Computed values

Task: estimate the r²SCAN+rVV10 result for Sr$_2$ZnBiN (space group P2$_1$/m).
Answer: electron effective mass m$_e$* along the b direction 0.57 m₀, electron eff. mass (22° off the (100) normal) 0.66 m₀ and effective mass of electrons at an angle of 9° to [10$\bar{1}$] 1.5 m₀

Task: estimate the r²SCAN+rVV10 result for K3Po2S (space group P-62m).
Answer: K 3p electron count per atom (filled states) 6.0, centre of gravity of the occupied K 3p states with respect to the Fermi energy -14.18 eV, Po 6p electron count per atom (filled states) 4.7, centre of gravity of the occupied Po 6p states with respect to the Fermi energy -1.46 eV, S 3p electron count per atom (filled states) 4.8 and centre of gravity of the occupied S 3p states with respect to the Fermi energy -2.64 eV

Q: What does r2SCAN give for Cu$_2$CdSiTeS$_3$ (space group Cm)?
A: The V$_{zz}$(Cu) is 1.70 ×10²¹ V/m², the electric field gradient asymmetry η at the copper nucleus is 0.22, the Cu quadrupolar coupling constant C$_Q$ (absolute value) is 9.03 MHz, the highest pure quadrupole resonance frequency of copper is 4.55 MHz, the V$_{zz}$(Cd) is 6.77 ×10²¹ V/m² and the electric field gradient asymmetry η at the cadmium nucleus is 0.37.

Q: What does r2SCAN give for La$_2$Rh$_2$In (space group Immm)?
A: The DOS(E$_F$) is 0.69 per eV per atom.

Q: What does r2SCAN give for K2PaNbO6 (space group P4mm)?
A: The V$_{zz}$(K) is -0.67 ×10²¹ V/m², the electric field gradient asymmetry η at the potassium nucleus is 0.52, the K quadrupolar coupling constant C$_Q$ (absolute value) is 0.975 MHz, the highest pure quadrupole resonance frequency of potassium is 0.509 MHz, the V$_{zz}$(Pa) is 0.65 ×10²¹ V/m² and the electric field gradient asymmetry η at the protactinium nucleus is 0.00.

Task: estimate the r2SCAN result for Y$_8$CN$_3$S$_3$ (space group R$\bar{3}$m).
Answer: absorption cross section per unit volume of a small sphere in water from 400 to 700 nm 18 μm²/μm³ and absorption cross section per unit volume of a small sphere in water from 700 to 1350 nm 18 μm²/μm³

Q: What does r2SCAN give for TaNb$_2$W (space group F$\bar{4}$3m)?
A: The optical dielectric constant (real part, 633 nm) is -2.0 and the ε″(633 nm) is 17.

Q: What does r²SCAN+U give for MnP$_2$O$_7$ (space group P2$_1$/c)?
A: The cell volume per atom is 11.9 Å^3/atom.

Measurements on C4H8Cl3GaO (P21/m) find a volume of 13.33 Å³/atom (173 K, diffraction).
Task: estimate the r²SCAN+rVV10 result for C$_4$H$_8$Cl$_3$GaO (space group P2$_1$/m).
Answer: cell volume per atom 12.4 Å^3/atom

Q: What does r²SCAN+U give for ScV$_2$O$_4$ (space group I4$_1$/amd)?
A: The avg. Bader vol. (Sc) is 9.9 Å³, the avg. Bader vol. (V) is 8.6 Å³ and the avg. Bader vol. (O) is 13.1 Å³.

Task: estimate the r2SCAN result for La$_4$RuIr$_2$ (space group C2/m).
Answer: DOS(E$_F$) 0.52 per eV per atom

Q: What does r2SCAN give for MgZr$_2$N (space group R3m)?
A: The zirconium 4d density of states at the Fermi energy per eV per zirconium atom is 0.87 and the nitrogen 2p density of states at the Fermi energy per eV per nitrogen atom is 0.089.

Q: What does r2SCAN give for MnFeCoGe (space group F-43m)?
A: The avg. Bader vol. (Mn) is 10.8 Å³, the avg. Bader vol. (Fe) is 11.3 Å³, the avg. Bader vol. (Co) is 11.7 Å³ and the avg. Bader vol. (Ge) is 14.7 Å³.

Task: estimate the r²SCAN+rVV10 result for SnTaTe$_2$ (space group P$\bar{6}$m2).
Answer: mean net atomic charge of Sn from Bader analysis 0.24 e, mean net atomic charge of Ta from Bader analysis 1.19 e and mean net atomic charge of Te from Bader analysis -0.71 e

Task: estimate the r²SCAN+U result for NiFeCrO$_4$ (space group P4$_1$22).
Answer: formation energy -1.85 eV atom⁻¹

Task: estimate the r2SCAN result for ZrIrGa4 (space group Cmcm).
Answer: bare plasma frequency ω$_{pl}$ 3.85 eV, rms band velocity at the Fermi level 5.54 ×10⁵ m/s, figure of merit ρ$_{0λ}$ 19.6 ×10⁻¹⁶ Ω m², ω$_p$,min 2.84 eV, plasma frequency along the direction where it is highest 4.54 eV and ρ × λ (best axis) 14.8 ×10⁻¹⁶ Ω m²

Q: What does r²SCAN+U shifted to the HSE06 gap give for Ba$_2$CoInO$_5$ (space group P2$_1$)?
A: The long-wavelength index of refraction is 2.01, the high-frequency dielectric constant is 4.04, the refractive index at 589 nm is 2.08, the static electronic birefringence is 0.046, the Δn(589 nm) is 0.051 and the Abbe number V$_d$ is 17.

Task: estimate the r²SCAN+U result for LiV(HPO$_4$)$_2$ (space group P2$_1$2$_1$2).
Answer: local magnetic moment on V 1.56 μB

Task: estimate the r2SCAN result for KPt$_2$F$_{11}$ (space group Ibam).
Answer: calculated smallest direct band-gap energy E$_g$,dir 0.11 eV and calculated E$_g$^SOC 0.18 eV

Task: estimate the r²SCAN shifted to the HSE06 gap result for Ag2CrTi2S6 (space group C2/m).
Answer: long-wavelength index of refraction 3.10, high-frequency dielectric constant 9.61, refractive index at 589 nm 3.65, static electronic birefringence 0.355, Δn(589 nm) 0.718 and photon energy at which the direct absorption coefficient reaches 1 μm⁻¹ 1.66 eV

Q: What does r²SCAN+rVV10 give for Cs2KZrCl6 (space group Fm-3m)?
A: The V$_{zz}$(Cs) is -1.40 ×10²¹ V/m², the electric field gradient asymmetry η at the cesium nucleus is 0.00, the Cs quadrupolar coupling constant C$_Q$ (absolute value) is 0.116 MHz, the highest pure quadrupole resonance frequency of cesium is 0.025 MHz, the V$_{zz}$(K) is 0.132 ×10²¹ V/m² and the electric field gradient asymmetry η at the potassium nucleus is 0.00.

Task: estimate the r²SCAN shifted to the HSE06 gap result for AgSeO4 (space group Pnma).
Answer: long-wavelength index of refraction 2.33, high-frequency dielectric constant 5.44, refractive index at 589 nm 3.45, static electronic birefringence 0.260, Δn(589 nm) 0.916 and photon energy at which the direct absorption coefficient reaches 1 μm⁻¹ 2.14 eV

Q: What does r2SCAN give for Ti$_4$CrIr$_3$ (space group P4/mmm)?
A: The imaginary part of the interband dielectric function at 3 eV is 20 and the imaginary part of the interband dielectric function at 5 eV is 15.

Task: estimate the r2SCAN result for CrPdP (space group P$\bar{6}$2m).
Answer: optical dielectric constant (real part, 633 nm) 6.1 and ε″(633 nm) 20